With r²SCAN, we obtain for MgSb2O6 (P-421m) a shear modulus (Hill average) of 89.92 GPa, a Young's modulus (Hill average) of 229.9 GPa, an elastic constant C11 of 240.2 GPa, an elastic constant C12 of 157.9 GPa, an elastic constant C13 of 111.3 GPa and an elastic constant C33 of 316.8 GPa.

Calculations on Nb4InAlC2 (P-6m2) with r²SCAN yield a volume of 15.2 Å³/atom.

Calculations on Ni2FeCo intermetallic (I-4m2, #119) with r²SCAN yield a volume of 10.9 Å³/atom.

Calculations on SnGeBi4Te8 (Cm, #8) with HSE06@PBE (remark: doubtful: the k-points may have missed a band edge, or a crossing of bands) yield a theoretical band gap of 0.28 eV.

Calculations on Pd5Al (Pmmn) with PBEsol (remark: without LO-TO splitting) yield a top optical phonon of 243 cm-1.

With GFN1-xTB (tight binding), we obtain for a nanosheet of niobium(IV) sulfide (+1% uniaxial strain in its plane, at right angles to a shortest lattice vector) a lowest optical phonon at the zone centre (negative if imaginary) of 116.6 cm⁻¹.

In the lab, unstrained ZnTe (zinc blende, F-43m) shows a hole mass of 0.6 m_e (single value). Calculations on zinc telluride (P6_422, #181) (-3% biaxial strain in the (10-10) plane) with PBEsol yield a hole mass (harmonic mean over directions) of 0.091 m_e, an energy relative to the unstrained cell of 17.06 meV/atom and a mean in-plane stress, positive in tension of -3.449 GPa.

With PBEsol, we obtain for Ba3Mg2Cu2Bi4 (P-3m1) (-2% biaxial strain in the (0001) plane) a volume of 30.5 Å³/atom.

Calculations on C2Cl4N3P (Cmcm, #63) (-0.5% biaxial strain in the (001) plane) with rev-vdW-DF2 yield a volume of 19.0 Å³/atom.

In experiments on unstrained WS2 (3R, R3m), the smallest direct gap is 2.06 eV (77 K, A exciton transition energy, exciton binding not added). With PBEsol, we obtain for 3R-tungsten(IV) sulfide (+4.5% shear strain between [1-100] and [11-20]) a theoretical smallest direct gap of 1.900 eV.

With PBEsol, we obtain for BaSr3Cd4Bi4S2 (Amm2) a density of states within about 0.4 eV of the Fermi level of 0.349 states/eV per atom.

Calculations on Zr2Mn2CSi2 (I4/mmm, #139) with PBEsol (remark: without LO-TO splitting) yield a top optical phonon of 680 cm-1.

With PBEsol, we obtain for AgNi7 intermetallic (R-3m, #166) a density of states within about 0.2 eV of the Fermi level of 1.588 states/eV per atom, a spin polarisation near the Fermi level of -77.31 % and a largest spin moment on one atom of 0.625 μB.

As measured, unstrained CrS (P63/mmc) has a volume of 14.81 Å³/atom (diffraction). Calculations on chromous sulfide (P6_3/mmc, #194) (+1.2% biaxial strain in the (0001) plane) with PBEsol yield a volume of 13.5 Å³/atom.

With r²SCAN, we obtain for Fe2Au3Ge (iron gold germanide) (P6_3/mmc, #194) (on the lattice of Fe2Cu3Ge) a theoretical band gap of 0.00 eV.

With PBEsol, we obtain for AgGdOSe (P4/nmm, #129) (+1.5% biaxial strain in the (001) plane) a lattice constant a of 4.006 Å, a lattice constant c of 9.030 Å, a density of 8.252 g/cm³, a mean distance to the nearest neighbour of 2.511 Å, a shortest distance from Se to its first shell of neighbours of 2.737 Å and a longest distance from Se to its first shell of neighbours of 2.737 Å.

Calculations on OsRuFe2P4 (Pm) with r²SCAN+SOC (remark: doubtful: the run may have ended in a false, metastable or unconverged electronic or spin state) yield a density of states within about 0.2 eV of the Fermi level of 0.361 states/eV per atom and a largest spin moment on one atom of 0.517 μB.

In the lab, CdTiO3 (α) shows a formation enthalpy of -294.42 kcal/mol (298 K). With LDA, we obtain for CdTiO3 (Pnma) (remark: doubtful: it includes the strain energy of another functional's geometry) an energy of formation of -2.54 eV/atom.

Calculations on Al2In3PSb4 (Cm, #8) (+3% shear strain between [010] and [001]) with HSE06 yield a theoretical band gap of 0.81 eV.

With PBEsol, we obtain for TaPt3 (Pmmn) (on the lattice of TaAu3) a density of states within about 0.4 eV of the Fermi level of 0.623 states/eV per atom, a shear modulus (Hill average) of 56.65 GPa, a Young's modulus (Hill average) of 152.6 GPa, a Poisson's ratio (Hill average) of 0.347, a longitudinal speed of sound in a polycrystal of 3.586 km/s and a transverse speed of sound in a polycrystal of 1.735 km/s.

With PBEsol+D3(BJ), we obtain for La2GeBr2 (P-3m1, #164) (+2.25% shear strain between [1-100] and [11-20]) (remark: doubtful: the gap is so narrow that the bands may be inverted) a mean electron mass of 0.23 m_e.

Calculations on VPtGa intermetallic (P6_3/mmc, #194) with PET-OMat-S (machine-learned potential) (remark: not the ground state) yield an elastic constant C44 of 34.70 GPa, a Poisson's ratio (Hill average) of 0.358, a longitudinal speed of sound in a polycrystal of 4.428 km/s, a transverse speed of sound in a polycrystal of 2.082 km/s and an elastic Debye temperature of 284.3 K.

With r²SCAN+D3(BJ), we obtain for C3H9In (P4_2/n, #86) (at 4.5 GPa) a hole mass (harmonic mean over directions) of 1.260 m_e.

Calculations on ordered Ge0.9Si0.1 (I-4, #82) with PBEsol (remark: doubtful: the gap is so narrow that the bands may be inverted) yield a hole mass (harmonic mean over directions) of 0.038 m_e.

Calculations on Mg8SeTe7 (Pmm2) with LAK yield a hole mass (harmonic mean over directions) of 0.499 m_e.

Calculations on Cr2TiTaN4 (chromium titanium tantalum nitride) (Cm, #8) with vdW-DF-cx yield a net moment of 0.00 μB/atom.

Calculations on CoPdSi (cobalt palladium silicide) (P6_3/mmc, #194) with r²SCAN yield a volume of 12.2 Å³/atom.

As measured, CoPd3 (phase not stated) at ambient pressure has an ordered moment of 2 μB (for Co, neutron diffraction). Calculations on CoPd3 intermetallic (R-3m, #166) (at 15 GPa) with HSE06 yield a density of states within about 0.2 eV of the Fermi level of 0.383 states/eV per atom, a spin polarisation near the Fermi level of -36.23 % and a largest spin moment on one atom of 2.293 μB.

Calculations on Nb6Fe7 (R-3m) with PBEsol yield a lattice constant a of 4.803 Å, a lattice constant c of 26.33 Å, a density of 8.982 g/cm³, a mean distance to the nearest neighbour of 2.530 Å, a shortest distance from Nb to its first shell of neighbours of 2.600 Å and a longest distance from Nb to its first shell of neighbours of 3.069 Å.

Calculations on RaLi2SiSe4 (I-42m, #121) (on the lattice of Li2RaGeSe4) with PBEsol yield a mean distance to the nearest neighbour of 2.520 Å and a mean distance from the Si site to its 4 nearest neighbours of 2.291 Å.

Calculations on Cs2GeClBr3 (Immm, #71) with PBEsol yield a mean electron mass of 0.17 m_e.

With HSE06, we obtain for YInCu2O2Se2 (P4mm) a density of states within about 0.2 eV of the Fermi level of 0.101 states/eV per atom.